crystal & space group & case & method & remark & result & measured \\
\hline
Ti6Ga2N & P4/mmm & neutral Ga antisite on the Ti site (Ga_Ti) (14-fold site), 36-atom simulation cell, with respect to the elemental phases & PET-OMat-S (machine-learned potential) & - & formation enthalpy 2.48 eV & - \\
Ag3AsO4 & P-1 & neutral Ag vacancy (site 1 of 4), 32-atom cell & hybrid DFT (HSE06) & doubtful: a missing or small moment may come from starting with too little spin, or none & computed largest eigenvalue gap in the neighborhood of the Fermi level 1.408 eV; computed HOMO-LUMO gap 0.000 eV & undoped Ag3AsO4 (P-43n): band gap = 1.6 eV (powder) \\
Rb2SnZn2Te4 & P-1 & neutral Rb vacancy (V_Rb), 27-atom supercell & hybrid DFT (HSE06) & - & computed largest eigenvalue gap in the neighborhood of the Fermi level 0.889 eV; computed HOMO-LUMO gap 0.000 eV & - \\
YCu3Ga2 & P6_3/mmc & Ga-site Ge (Ge_Ga), site fraction 1/12 & PET-MAD-S 1.6 (machine-learned potential) & - & substitution energy E_sub -0.10 eV & - \\
Ca2MgPd2 & Immm & (100) surface, 8.6 Å film & hybrid DFT (HSE06) & doubtful: it includes the strain energy of another functional's geometry & surface energy γ 0.88 J/m² & - \\
TaWS4 & Pmma & - & rVV10 & - & N(E) within ~0.4 eV of E_F 0.466 states/eV per atom; isotropic shear modulus μ (Hill approximation) 32.32 GPa; polycrystalline Young's modulus (Hill) 81.66 GPa; highest zone-center phonon frequency of the computed cell 387.8 cm⁻¹; Voigt-Reuss-Hill Poisson ratio ν_VRH 0.264 & - \\
OsCl4 & Cmmm & Os-site Sb (Sb_Os), site fraction 1/6 & r2SCAN+rVV10 & - & computed HOMO-LUMO gap 0.000 eV & - \\
Sc6CoAg2 & Amm2 & neutral Ag vacancy, 27-atom cell & HISS & - & N(E) within ~0.4 eV of E_F 0.923 states/eV per atom & - \\
(001)-oriented V2TiO5 surface & Cmcm & 9.7 Å thick film & HISS & - & net magnetization 0.50 μB/atom & - \\
Sc2VIr5B2 & P4/mbm & B-site Al (Al_B), site fraction 1/8 & DFT (r2SCAN) & doubtful & total magnetization of the cell 3.039 Bohr magnetons & - \\
NbCuIn2 & P4/mmm & - & DFT (r2SCAN) & - & N(E) within ~0.4 eV of E_F 0.264 states/eV per atom & - \\
Ba3In2Sn3 & Cmcm & - & DFT (r2SCAN) & - & E_form -0.70 eV/atom & - \\
SrSnO3 & R-3c & Sr-site Ag (Ag_Sr), 25% Ag doping & TASK & doubtful: the cells may differ in a second way, such as a distortion that only some of them made, so their differences needn't come from the stated change & largest atomic spin magnetic moment 0.365 Bohr magnetons & - \\
TiMnS4 & P2/m & sheet, 1 layer & r2SCAN+rVV10 & - & average nearest-neighbor distance ⟨d_NN⟩ 2.360 Å; height difference Δz between the highest and lowest atoms 2.793 Å; unit cell dimension a 3.377 Å; lattice parameter b 5.802 Å & - \\
Pd5SnTe2 & I4/mmm & 2D slab, 1-layer slab & r2SCAN+D3(BJ) & - & cleavage energy E_cl 0.66 J/m² & - \\
Hf5NbRh4 & P4/mmm & - & MACE-MPA-0 (machine-learned potential) & - & E_form -0.72 eV/atom & - \\